| Compound | Symmetry | System | Method | Remark | Result | experiment |
|---|---|---|---|---|---|---|
| gamma′-trinickel aluminide | - | - | PET-OMat-S (machine-learned potential) | - | lowest optical-branch frequency at the BZ center (negative for an imaginary mode) 205.3 cm-1 | - |
| cubic LiAlPtSn | F4̄3m, no. 216 | - | PET-MAD-S 1.6 (machine-learned potential) | - | lowest optical-branch frequency at the BZ center (negative for an imaginary mode) 111.1 cm-1 | - |
| tetragonal Rb₂TaNbO₆ | P4/mmm, no. 123 | - | GGA-PBEsol | - | ρ_calc 6.876 g/cm3; average distance from each atom to its closest neighbor 2.179 Å; lattice parameter along the a axis 4.027 Å; cell length c 8.054 Å; mean bond length between the Rb site and its 12 nearest neighbours 2.847 Å | - |
| hexagonal NbAs (niobium monoarsenide) | P6₃mc, no. 186 | - | PW91 | doubtful | DOS within ~0.2 eV of EF 0.638 states/eV per atom | - |
| orthorhombic CrFePtAu | Pmm2, no. 25 | - | rSCAN | - | volume per atom 14.9 Å^3/atom | - |
| CdF2 | P6222 | - | GLLB-SC | - | reciprocal of the direction-averaged inverse hole effective mass 1.861 m₀ | - |
| rhombohedral HfTi₃NbN₅ | R3m, no. 160 | - | GGA-PBE | - | DOS within ~0.2 eV of EF 0.409 states/eV per atom | - |
| rhombohedral Bi₂Sb₂S₃Se₃ | R3m, no. 160 | - | PET-OMat-S+D3(BJ) (machine-learned potential) | - | volume per atom 26.1 Å^3/atom | - |
| orthorhombic MnPtNi₂ | Pmmm, no. 47 | - | MACE-MPA-0 (machine-learned potential) | - | Hill shear modulus 81.15 GPa; VRH Young's modulus 211.8 GPa; Poisson's ratio from the Hill-averaged bulk and shear moduli 0.305; longitudinal sound velocity vl (polycrystalline) 4.947 km s⁻¹; polycrystalline transverse sound velocity 2.621 km s⁻¹; θD from the mean sound velocity 371.8 K | - |
| cubic Sn₅Si₃ | P4̄3m, no. 215 | - | PET-OMat-S (machine-learned potential) | - | lowest optical-branch frequency at the BZ center (negative for an imaginary mode) 52.30 cm-1 | - |
| tetragonal Ti₄AlSi₃ | I4/mmm, no. 139 | - | PET-MAD-S 1.6 (machine-learned potential) | - | bulk modulus B 127 GPa | - |
| A15 V3Ge | Pm-3n | +3% uniaxial strain along [111], other dimensions held | r²SCAN | - | DOS within ~0.2 eV of EF 1.368 states/eV per atom; uniaxial normal stress (compression negative) 7.619 GPa | - |
| TaWCN | Pmm2 | - | DFT-LDA | doubtful: it includes the strain energy of another functional's geometry | formation energy per atom -0.88 eV per atom | - |
| α-disodium disulfide | - | - | GGA-PBE | - | reciprocal of the direction-averaged inverse hole effective mass 1.014 m₀ | - |
| AlAsO4 | P3121 | - | r²SCAN | doubtful | reciprocal of the direction-averaged inverse hole effective mass 3.999 m₀ | - |
| tetragonal Co₂HfSi₂ | I4/mmm, no. 139 | under 12 GPa | LDA (VWN) | - | DOS within ~0.2 eV of EF 0.477 states/eV per atom | - |
| TiWO5 | Pmn21 | -0.5% biaxial strain in the (010) plane | GGA-PBEsol | - | volume per atom 12.9 Å^3/atom | - |
| trigonal Mo₃Mn₅Ni₃Al | P3m1, no. 156 | - | GGA-PBE | - | volume per atom 12.3 Å^3/atom | - |
| Cu3Au-type HfRh₃ | - | biaxially strained by -1.2% in the (001) plane | rev-vdW-DF2 | - | volume per atom 15.0 Å^3/atom | unstrained HfRh3 (Pm-3m): volume = 14.96 Å³/atom (diffraction) |
| orthorhombic YTe₃ (yttrium tritelluride) | Cmcm, no. 63 | - | PBE+D3(BJ) | - | DOS within ~0.2 eV of EF 0.236 states/eV per atom | - |
| hexagonal AlN (aluminium nitride) | P6̄m2, no. 187 | - | WC | doubtful: it includes the strain energy of another functional's geometry | energy difference ΔE with respect to the zincblende phase 753.4 meV atom⁻¹ | - |
| PtTi | Pm-3m | on the lattice of CoTi | PET-OMat-S (machine-learned potential) | - | single-crystal elastic constant C11 329.7 GPa; single-crystal elastic constant C12 421.5 GPa; single-crystal elastic constant C44 113.1 GPa | - |
| rhombohedral CsKCl₂ | R3̄m, no. 166 | biaxially strained by +0.5% in the (0001) plane | PBE0@PBE | - | calculated smallest direct gap 7.093 eV | - |
| hexagonal RuSi (ruthenium monosilicide) | P6₃/mmc, no. 194 | starting model isostructural with NiAs | GGA-PBE | - | formation energy per atom -0.40 eV per atom | RuSi (phase not stated): formation enthalpy = -84.5 kJ/mol (298 K) |
| tetragonal CdSnGe₂O₄ | I4mm, no. 107 | in the unit cell of MgSnGe₂O₄ | rev-vdW-DF2 | - | calculated bandgap 0.26 eV | - |
| C15 CaPd2 | Fd-3m | at 6 GPa | GGA-PBEsol | - | DOS within ~0.2 eV of EF 0.568 states/eV per atom | - |
| trigonal Li₂ClBr | P3m1, no. 156 | biaxially strained by +1% in the (0001) plane | revPBE+D3(BJ) | - | volume per atom 21.7 Å^3/atom | - |
| rock-salt gallium mononitride | Fm3̄m, no. 225 | +1.6% uniaxial strain parallel to [111] | PET-MAD-S 1.6+D3(BJ) (machine-learned potential) | - | E(ε) − E(0) 3.684 meV atom⁻¹; uniaxial normal stress (compression negative) 8.064 GPa | - |
| ScAg2In | Fm-3m | on the lattice of ScAg2Al | revTPSS | - | DOS within ~0.2 eV of EF 0.346 states/eV per atom; mean Fermi velocity ⟨vF⟩ 6.411 10⁵ m/s | - |
| orthorhombic In₄PSb₃ | Amm2, no. 38 | - | PW91 | - | calculated bandgap 0.00 eV | - |
| tetragonal CdNiF₄ | P4/mmm, no. 123 | - | DFT-LDA | not the ground state | largest atomic spin magnetic moment 1.616 μ_B | - |
| beta-gallium monosulfide | - | - | PBE+D3(BJ) | - | lattice parameter along the a axis 3.587 Å; cell length c 15.42 Å; ρ_calc 3.936 g/cm3; average distance from each atom to its closest neighbor 2.340 Å; shortest S–neighbor distance in the first coordination shell 2.340 Å; longest S–neighbour distance in the first coordination sphere 2.340 Å | a = 3.585, c = 15.5 Å (hP8), density = 3.86 g/cm³ (298 K) |